First-principles data

Co3Al2Si3 (P-1), (001) surface, ending in half a plane of Si over Co and Si
functional: DFT (r2SCAN)
E_vac − EF: 4.70 eV

(103)-oriented CeMn₂Si₂ surface (I4/mmm), top layer Mn, then Si
functional: DFT (r2SCAN)
E_vac − EF: 3.65 eV

(110)-oriented Lu₃SnC surface (Pm-3m), top layer half a layer of Lu, then LuSnC
functional: DFT (r2SCAN)
E_vac − EF: 2.92 eV

(10-1)-oriented La₂Cu₂P₃ surface (C2/m), top layer CuP, then La
functional: DFT (r2SCAN)
E_vac − EF: 4.16 eV

(10-1)-oriented Zr₂NiP surface (P2₁/m), top layer NiP, then 2 Zr
functional: DFT (r2SCAN)
E_vac − EF: 4.09 eV

Ti7NbN8 (Fm-3m), (100) surface, ending in Ti3NbN4 over Ti4N4
functional: DFT (r2SCAN)
E_vac − EF: 2.75 eV

(001)-oriented Ba₂Cr₃As₂O₂ surface (I4/mmm), top layer Ba, then CrO₂
functional: DFT (r2SCAN)
E_vac − EF: 2.51 eV

(001)-oriented Nb₃GaC surface (Cmcm), top layer Nb, then C
functional: DFT (r2SCAN)
E_vac − EF: 3.85 eV

(001)-oriented TaH surface (Cccm), top layer H, then Ta
functional: DFT (r2SCAN)
E_vac − EF: 3.99 eV

(001)-oriented Sc₃FeSi₃ surface (C2/m), top layer ScSi, then ScSi
functional: DFT (r2SCAN)
E_vac − EF: 3.52 eV

(010)-oriented Fe₅Ir surface (Cmmm), top layer 2 Fe, then FeIr
functional: DFT (r2SCAN)
E_vac − EF: 3.59 eV

(100)-oriented ScPtSi surface (Pnma), top layer PtSi, then PtSi
functional: DFT (r2SCAN)
E_vac − EF: 5.00 eV

(001)-oriented Cu₂MnGaS₄ surface (I-42m), top layer half a layer of Cu, then 2 S
functional: DFT (r2SCAN)
E_vac − EF: 5.86 eV

(001)-oriented La₂PdGa₇ surface (P4mm), top layer La, then Ga
functional: DFT (r2SCAN)
E_vac − EF: 2.56 eV

TaSe2 (R-3m), (01-111) surface, ending in Se over Se, Ta and Se
functional: r²SCAN+rVV10
E_vac − EF: 5.14 eV
measured: TaSe2 (P63/mmc): work function 5.5 eV (film, 4 layers, in-situ ultraviolet photoemission)

(111)-oriented c-Si surface, top layer Si, then Si
functional: DFT (r2SCAN)
E_vac − EF: 4.70 eV
measured: work function 4.65 eV (single crystal, (111) face, n-type, low temperature, flat band, photoemission)

(10-10)-oriented SmPdP surface (P6₃/mmc), top layer PdP, then 2 Sm
functional: DFT (r2SCAN)
E_vac − EF: 4.09 eV

LaZn2AlGe (P4/nmm), (001) surface, ending in half a plane of La over Zn
functional: DFT (r2SCAN)
E_vac − EF: 2.54 eV

(111)-oriented PrCd surface (Pm-3m), top layer half a layer of Cd, then Pr
functional: DFT (r2SCAN)
E_vac − EF: 3.05 eV

La3Ga2Sn3 (Cmcm), (110) surface, ending in Sn over La
functional: DFT (r2SCAN)
E_vac − EF: 3.73 eV

(311)-oriented half-Heusler TaCoSn surface (F-43m), top layer Sn, then Ta
functional: DFT (r2SCAN)
E_vac − EF: 4.20 eV

Mo2RuB2 (Pnnm), (100) surface, ending in Mo over RuB2
functional: DFT (r2SCAN)
E_vac − EF: 4.47 eV

(100)-oriented Heusler Rh₂MnSn surface, top layer 2 Rh, then MnSn
functional: DFT (r2SCAN)
E_vac − EF: 4.42 eV

(0001)-oriented W₃MoTe₂Se₄S₂ surface (P3m1), top layer Se, then Mo, Se and Te
functional: r²SCAN+rVV10
E_vac − EF: 4.69 eV